Calculated properties

Formula  Symmetry  System  Method  Remark  Result  measured
triclinic BaSrGeTe₅  P1, no. 1  -  HSE06 hybrid DFT  -  calculated band gap 0.00 eV  -
FeSi-type RuSi  P2₁3, no. 198  uniaxially strained by -3% along [001]  r2SCAN meta-GGA  doubtful: the gap is so narrow that the bands may be crossed or inverted  calculated band gap 0.12 eV  unstrained RuSi (P213): band gap = 0.31 eV (activated resistivity)
orthorhombic In₃Ga₂P₄As  Imm2, no. 44  (001) plane strained biaxially by -1.5%  HSE06 hybrid DFT  -  unit cell dimension a 4.003 Å; b 4.012 Å; c-axis lattice parameter 29.42 Å; mass per unit volume 4.799 g/cc; mean NN distance 2.453 Å; shortest bond length from In to its first coordination sphere 2.525 Å  -
TiV2MoO6  R3  -2.4% biaxial strain in the (11-20) plane  r2SCAN meta-GGA  doubtful: the cells may be in different spin or electronic states, so their differences needn't come from the stated change  mean NN distance 1.952 Å; shortest bond length from Ti to its first coordination sphere 1.881 Å; longest Ti bond length in the first coordination shell 2.077 Å  -
tetragonal LaScGa₂  P4/mmm, no. 123  +1% strain along [001], no Poisson relaxation  optB88-vdW  -  average DOS within approximately ±0.2 eV of the Fermi level 0.631 states/eV per atom; Fermi velocity averaged over the Fermi surface 3.648 10⁵ m/s; strain energy Es 0.798 meV atom⁻¹; tension-positive uniaxial stress 1.066 GPa  -
cubic IrAsS  P2₁3, no. 198  fixed IrSbS cell  HSE06 hybrid DFT  -  calculated band gap 2.31 eV  -
monoclinic ordered SnS₀.₅Te₀.₅  Cm, no. 8  -  r2SCAN meta-GGA  -  atomic volume 29.3 Å³ per atom  -
Cu2ZnSnS4  I-4  +2% uniaxial strain along [001]  evGW0@r²SCAN  -  calculated lowest direct band-gap energy E_dir 1.020 eV  -
orthorhombic ZnSe  Pmmn, no. 59  -  HSE06 hybrid DFT  -  calculated lowest direct band-gap energy E_dir 2.395 eV  ZnSe (cubic, F-43m): band gap = 2.67 eV (300 K)
monoclinic LuWN₃  P2₁/m, no. 11  -  DFT (PBEsol)  doubtful  ε∞ (isotropic average) 7.994; directionally averaged long-wavelength refractive index 2.827  -
triclinic CsRb₂K₃TeS₂Se₃  P1, no. 1  -  vdW-DF3-opt1  -  directional harmonic mean hole mass ⟨1/mh*⟩⁻¹ 2.264 m_e  -
trigonal Sc₅FePo₆  P3̄1m, no. 162  -  r2SCAN meta-GGA  not the ground state; doubtful: the run may have ended in a false, metastable or unconverged electronic or spin state  minimum optical phonon frequency ω_min at the Γ point (imaginary modes negative) -163.3 cm-1  -
monoclinic Cs₂K₂GaI₅  C2, no. 5  -  AM05  doubtful: it includes the strain energy of another functional's geometry  ΔHf -1.29 eV/atom  -
wurtzite CdTe  P6₃mc, no. 186  uniaxially strained by +0.5% along [0001]  bond-order (force field)  -  minimum optical phonon frequency ω_min at the Γ point (imaginary modes negative) 46.49 cm-1  -
Ni2PbO4  Fd-3m  -  SevenNet-l3i5 (machine-learned potential)  -  longitudinal wave velocity of the polycrystalline aggregate 4.915 km s⁻¹; S-wave velocity of the polycrystalline material 1.987 km s⁻¹; Debye temperature derived from elastic moduli 290.5 K  -
LiNbO3-type LiTaO₃  -  -  r2SCAN meta-GGA  -  minimum optical phonon frequency ω_min at the Γ point (imaginary modes negative) 144.8 cm-1; ε∞ (isotropic average) 4.627; directionally averaged long-wavelength refractive index 2.151; double refraction (ne − no) 0.009  electronic permittivity = 4.73 (single crystal, at 500 nm, in the basal plane, square of index near 500 nm, not long-wavelength limit), refractive index = 2.18, size of the birefringence = 0.002 (at 632.8 nm)
hexagonal Co₂Si  P6₃/mmc, no. 194  -  PET-OMat-S (machine-learned potential)  -  ΔHf -0.37 eV/atom  Co2Si (Pnma): formation enthalpy = -27.6 kcal/mol (298 K, listed as formation energy)
orthorhombic CaAg₂SiSe₄  I222, no. 23  -  HISS  -  Debye temperature derived from elastic moduli 171.7 K  -
hexagonal ordered VSe₁.₅Te₀.₅  P6̄m2, no. 187  -  SCAN+rVV10  -  magnetization M 0.34 Bohr magnetons per atom  -
orthorhombic Sc₂InGaN₄  Amm2, no. 38  -  r2SCAN meta-GGA  -  unit cell dimension a 3.410 Å; b 6.847 Å; c-axis lattice parameter 9.550 Å; mass per unit volume 4.922 g/cc; mean NN distance 2.034 Å; avg. distance from Sc to its 4 NNs 2.092 Å  -
cubic ordered Ge₂.₅Si₀.₅N₄  F4̄3m, no. 216  (111) plane strained biaxially by +1.5%, remaining dimensions unchanged  HSE06 hybrid DFT  -  calculated band gap 3.07 eV  -
orthorhombic ordered CdS₀.₂Te₀.₈  Imm2, no. 44  -  r2SCAN meta-GGA  doubtful  ε∞ (isotropic average) 7.256; directionally averaged long-wavelength refractive index 2.694  -
trigonal LiRhS₂  P3̄m1, no. 164  [0001], [11̄00] shear strain component = +3%  DFT (PBEsol)  doubtful  static k value 19.2  -
Hf2V3Cu  R-3m  -  DFT (PBEsol)  -  atomic volume 15.4 Å³ per atom  -